Crystal  Symmetry  System  Method  Cell volume per atom [Å³ per atom]  expt.
InGaO$_{3}$  Cm  -  PBE+D4  14.9  InGaO3 (P63/mmc): volume = 11.42 Å³/atom (diffraction)
ScBi$_{2}$TiO$_{6}$  R3  (0001) in-plane biaxial strain of -1.5%  PBE  13.1  -